First-principles data

Q: What does r²SCAN+rVV10 give for Sn2TeSe in P21/m?
A: The average volume per atom is 29.8 Å³ per atom.

Q: What does r²SCAN give for Li<sub>2</sub>PtAl in F-43m?
A: The average volume per atom is 13.6 Å³ per atom.
When it is measured, the volume is 13.47 Å³/atom (diffraction).

Q: What does HSE06 give for W<sub>2</sub>Be<sub>2</sub>SiC<sub>4</sub> in R-3m?
A: The average volume per atom is 8.5 Å³ per atom.

Q: What does PBEsol give for YTh<sub>3</sub>N<sub>5</sub> in Cmcm?
A: The average volume per atom is 16.2 Å³ per atom.

Q: What does r²SCAN give for Zr<sub>5</sub>BC<sub>4</sub> in I4/m?
A: The average volume per atom is 13.4 Å³ per atom.

Task: estimate the r²SCAN+U result for GaV<sub>2</sub>O<sub>4</sub>F in C2/m.
Answer: average volume per atom 11.7 Å³ per atom

Q: What does r²SCAN+rVV10 give for Sc<sub>3</sub>IrO<sub>6</sub> in R-3?
A: The average volume per atom is 11.6 Å³ per atom.

Task: estimate the r²SCAN result for Ni<sub>2</sub>GaAl<sub>2</sub> in P3m1.
Answer: average volume per atom 13.5 Å³ per atom

Task: estimate the r²SCAN+rVV10 result for Mg2SiSe4 in I-4.
Answer: average volume per atom 25.2 Å³ per atom

Task: estimate the r²SCAN result for Fe<sub>3</sub>Co<sub>2</sub>NiSi<sub>2</sub> in Amm2.
Answer: average volume per atom 11.2 Å³ per atom

Task: estimate the r²SCAN result for skutterudite rhodium triantimonide.
Answer: average volume per atom 25.2 Å³ per atom
In experiments on it, the volume is 24.59 Å³/atom (diffraction).

Q: What does r²SCAN give for HgCdAs2P2 in P41?
A: The average volume per atom is 25.1 Å³ per atom.

Q: What does r²SCAN give for Ni<sub>9</sub>In<sub>7</sub>Ga<sub>2</sub> in P6/mmm?
A: The average volume per atom is 16.3 Å³ per atom.

Task: estimate the r²SCAN result for YAlSe2Cl2 in P2/c.
Answer: average volume per atom 29.9 Å³ per atom

Task: estimate the r²SCAN result for Mn<sub>2</sub>Co in I4/mmm.
Answer: average volume per atom 12.6 Å³ per atom

Q: What does r²SCAN+rVV10 give for Po<sub>3</sub>Se<sub>4</sub> in P-1?
A: The average volume per atom is 30.2 Å³ per atom.